First-principles data

MgBa2F6 (P-3m1), substitutional H impurity at the F site (HF), 1-in-18 replacement | optB88-vdW | computed widest gap near the Fermi level: 5.561 eV | computed gap between filled and empty levels: 5.561 eV
BaHgSnS4 (Ama2), Ga substituting for Sn, 1 in 4 | r²SCAN+D3(BJ) | computed widest gap near the Fermi level: 2.335 eV | computed gap between filled and empty levels: 0.000 eV [experiment: undoped BaHgSnS4 (Ama2): band gap = 2.77 eV (powder)]
Ca5H5BrCl9 (P1), close pair | DFT (PBEsol) | computed widest gap near the Fermi level: 5.401 eV | computed gap between filled and empty levels: 5.401 eV
Ga7InTe3Se5 (P3m1) | N12-SX | computed widest gap near the Fermi level: 0.995 eV | computed gap between filled and empty levels: 0.995 eV
In2GaPAs2 (Pm) | DFT (r2SCAN) | computed widest gap near the Fermi level: 0.263 eV | computed gap between filled and empty levels: 0.263 eV
ZnAg2SiO4 (Pc), substitutional As impurity at the O site (AsO) (site 1 of 4), 1-in-16 replacement | r²SCAN+D4 | computed widest gap near the Fermi level: 0.208 eV | computed gap between filled and empty levels: 0.208 eV
scheelite-type WCaO4, substitutional Ba impurity at the Ca site (BaCa), 12.5% Ba substitution | hybrid DFT (HSE06) | computed widest gap near the Fermi level: 5.881 eV | computed gap between filled and empty levels: 5.881 eV
scheelite-type MoSrO4 (I41/a) | CAM-B3LYP | computed widest gap near the Fermi level: 8.395 eV | computed gap between filled and empty levels: 8.395 eV
Mo6BaTe6 (P-6), substitutional Sn impurity at the Mo site (SnMo) (site 1 of 2), 1-in-12 replacement | hybrid DFT (HSE06) | computed widest gap near the Fermi level: 0.516 eV | computed gap between filled and empty levels: 0.516 eV
MoInF6 (R-3), Nb substituting for Mo, 1 in 4 | hybrid DFT (HSE06) | computed widest gap near the Fermi level: 1.983 eV | computed gap between filled and empty levels: 1.983 eV | largest spin moment on one atom: 2.020 μB
layered NbLiO2, substitutional Al impurity at the Nb site (AlNb), 1-in-8 replacement | BEEF-vdW | computed widest gap near the Fermi level: 0.427 eV | computed gap between filled and empty levels: 0.106 eV
NbInO4 (P2/c), substitutional Lu impurity at the Nb site (LuNb), 1-in-4 replacement | SCAN+rVV10 | computed widest gap near the Fermi level: 2.981 eV | computed gap between filled and empty levels: 0.373 eV
chalcopyrite CdSnP2 (I-42d), Re substituting for Sn, 1 in 10 | B3LYP | computed widest gap near the Fermi level: 1.009 eV | computed gap between filled and empty levels: 1.009 eV | net spin moment of the cell: 1 μB | largest spin moment on one atom: 0.487 μB [experiment: undoped CdSnP2 (I-42d): band gap = 1.14 eV]
MoCu2Se4, substitutional vanadium impurity at the Mo site in a sheet, 1-in-4 replacement | hybrid DFT (HSE06) | computed widest gap near the Fermi level: 1.187 eV | net spin moment of the cell: 1 μB | largest spin moment on one atom: 0.129 μB
Fe2YO4 (P2/m), substitutional Co impurity at the Fe site (CoFe), 1-in-8 replacement | HISS (remark: doubtful: the cells may differ in a second way, such as a distortion that only some of them made, so their differences needn't come from the stated change) | computed widest gap near the Fermi level: 2.506 eV | computed gap between filled and empty levels: 2.506 eV | largest spin moment on one atom: 4.122 μB
SnMgC2O6 (R-3) | AK13 | computed widest gap near the Fermi level: 4.488 eV | computed gap between filled and empty levels: 4.488 eV